Calculated properties

| formula | space group | case | theory | remark | result | experiment |
|---|---|---|---|---|---|---|
| CaLaSn | P63/mmc, No. 194 | neutral La-site vacancy (V(La)), 36-atom supercell | r²SCAN | - | near-Fermi-level density of states (DOS, window half-width ≈ 0.4 eV) 0.584 states/eV per atom | - |
| AgCuAl2 | P2/m, No. 10 | substitutional Ge impurity at the Al site (Ge(Al)) (next to 2 Ag, 6 Al and 4 Cu), (001) biaxial strain ε∥ = +2.4% (ordered-cell indexing), 6.25% Ge | r²SCAN | - | near-Fermi-level density of states (DOS, window half-width ≈ 0.4 eV) 0.307 states/eV per atom | - |
| Mo3Sb7 | Im-3m, No. 229 | substitutional Sn impurity at the Sb site (Sn(Sb)) (7-fold site), 1/28 substitution | GGA-PBEsol | doubtful | near-Fermi-level density of states (DOS, window half-width ≈ 0.4 eV) 0.743 states/eV per atom | - |
| HfZrSe3Te | P3m1, No. 156 | substitutional Sb impurity at the Te site (Sb(Te)), 1/4 substitution | rSCAN | - | near-Fermi-level density of states (DOS, window half-width ≈ 0.4 eV) 0.192 states/eV per atom | - |
| Li2AuP | P-3m1, No. 164 | neutral antisite Au on the P sublattice (Au(P)), 72-atom supercell, +1.2% in-plane biaxial strain, (0001)-oriented in the ordered crystal's frame | RPBE+D3 | - | near-Fermi-level density of states (DOS, window half-width ≈ 0.4 eV) 0.119 states/eV per atom | - |
| ZrSeTe | P-6m2, No. 187 | substitutional As impurity at the Te site (As(Te)), 25% As doping | rev-vdW-DF2 | doubtful: the average over energy may be far from the value at the Fermi level itself, and can even change the other way | near-Fermi-level density of states (DOS, window half-width ≈ 0.4 eV) 0.519 states/eV per atom | - |
| Mn3AgN | C222, No. 21 | - | r²SCAN | - | near-Fermi-level density of states (DOS, window half-width ≈ 0.4 eV) 0.504 states/eV per atom; largest on-site spin moment 3.053 μ_B | Mn3AgN (Pm-3m): ordered moment 3.1 μB (powder, for Mn, 4.2 K, neutron diffraction) |
| 1T-TiS2 | P-3m1, No. 164 | - | r²SCAN | doubtful: the average over energy may be far from the value at the Fermi level itself, and can even change the other way | near-Fermi-level density of states (DOS, window half-width ≈ 0.4 eV) 0.128 states/eV per atom | - |
| Ba2CuHgS4 | P4/mmm | neutral Hg-on-S antisite (5-fold site), 32-atom cell | GGA-PBEsol | doubtful | near-Fermi-level density of states (DOS, window half-width ≈ 0.4 eV) 0.142 states/eV per atom | - |
| Ru5Ir | R32, No. 155 | substitutional Cu impurity at the Ir site (Cu(Ir)), 1/4 substitution | GGA-PBEsol | - | near-Fermi-level density of states (DOS, window half-width ≈ 0.4 eV) 0.857 states/eV per atom | - |
| NbMoS4 | P-6m2 | under +3% of biaxial strain in the (0001) plane | LDA | - | near-Fermi-level density of states (DOS, window half-width ≈ 0.4 eV) 0.377 states/eV per atom | - |
| o-ZrRuP | - | - | rev-vdW-DF2 | - | near-Fermi-level density of states (DOS, window half-width ≈ 0.4 eV) 0.552 states/eV per atom | - |
| WRuO4 | P-421m, No. 113 | - | r²SCAN | - | near-Fermi-level density of states (DOS, window half-width ≈ 0.4 eV) 0.194 states/eV per atom | - |
| Hf | Cmcm, No. 63 | - | WC | - | near-Fermi-level density of states (DOS, window half-width ≈ 0.4 eV) 0.876 states/eV per atom | - |
| AgCu5Sn2 | Pmm2, No. 25 | substitutional Ga impurity at the Sn site (Ga(Sn)) (site 1 of 2), 25% Ga doping | LDA | - | near-Fermi-level density of states (DOS, window half-width ≈ 0.4 eV) 0.271 states/eV per atom | - |
| YTh3 | Pm-3m, No. 221 | substitutional La impurity at the Th site (La(Th)), 1/24 substitution | r²SCAN+D3(BJ) | - | near-Fermi-level density of states (DOS, window half-width ≈ 0.4 eV) 1.467 states/eV per atom | - |